crystal & space group & case & expt. & functional & remark & result \\
\hline
Ba2TaN3 & C2/c & (001) surface, 13.2 Å film & - & r²SCAN & - & electron affinity (EA) 1.40 eV \\
rock-salt GaN & Fm-3m & Ti substituting for Ga, 1 in 27 & undoped GaN (P63mc): band gap 3.39 eV (300 K) & r²SCAN & - & theoretical largest Eg near the Fermi energy 1.338 eV; theoretical electronic gap between occupied and empty levels 0.000 eV \\
Y2ScAlO6 & R-3 & - & - & MACE-MPA-0 (machine-learned potential) & - & K0 143 GPa \\
cubic ZrNH(110) slab & F4̄3m, No. 216 & film 5.3 angstroms in thickness & - & r²SCAN+SOC & - & ionization energy 4.74 eV \\
orthorhombic InGa₂P₂Sb(010) slab & Imm2, No. 44 & film 6.2 angstroms in thickness & - & optB88-vdW & - & theoretical band gap 0.00 eV \\
trigonal TaAlN₂(112̄0) slab & P3m1, No. 156 & film 6.2 angstroms in thickness & - & PBEsol & - & ionization energy 3.80 eV \\
tetragonal NiAl₈ & I4/mmm, No. 139 & Si on the Al site (next to 11 Al and 1 Ni), 1 of 24 replaced & - & PET-MAD-S 1.6 (machine-learned potential) & - & substitution energy E_sub 0.60 eV \\
trigonal Ga₄Al₂As₃Sb₃ & P3m1, No. 156 & neutral Ga on the As site (site 3 of 3), 36-atom simulation cell, with respect to the elemental phases & - & PET-OMat-S (machine-learned potential) & - & ΔEf 2.19 eV \\
hexagonal Mg₉Si₅ & P6₃/m, No. 176 & Mn on the Si site (site 3 of 3), 1 of 10 replaced & - & r²SCAN+rVV10 & - & density of electronic states g(E) within roughly 0.4 eV on either side of the Fermi level 0.251 states/eV per atom; spin polarisation near the Fermi level -28.69 %; net spin magnetic moment per cell 4.487 μ_B; maximum local spin moment 4.321 μ_B \\
tetragonal Fe₂Pt₂Ni₃(101) slab & I4/mmm, No. 139 & film 7.8 angstroms in thickness & - & r²SCAN & doubtful: it includes the strain energy of another functional's geometry & specific surface energy 2.22 J m-2 \\
monoclinic I & C2, No. 5 & Te substitutional (site 3 of 4), 1 of 24 replaced & - & HSE06+D3(BJ) & - & theoretical electronic gap between occupied and empty levels 0.776 eV; net spin magnetic moment per cell 1 μ_B; maximum local spin moment 0.448 μ_B \\
rhombohedral InGa₃BP₅ & R3m, No. 160 & - & - & PBEsol & - & V/N 19.4 Å³ per atom \\
tetragonal Ni₆AuCu₂Sn₃ & I4/mmm, No. 139 & neutral Sn on the Cu site, 24-atom simulation cell, with respect to the elemental phases & - & LDA & doubtful: it includes the strain energy of another functional's geometry & ΔEf 0.57 eV \\
Sc4N2Se3 & C2/m & (010) surface, 5.5 Å film & - & HSEsol & - & theoretical lowest direct bandgap 1.468 eV \\
monoclinic Al₂B₄PAs₅ & Cm, No. 8 & - & - & HSE06 & - & theoretical largest Eg near the Fermi energy 1.210 eV; theoretical electronic gap between occupied and empty levels 1.210 eV \\
fcc Co & - & - & volume 11.13 Å³/atom (291 K, diffraction) & MACE-MPA-0 (machine-learned potential) & - & V/N 10.9 Å³ per atom \\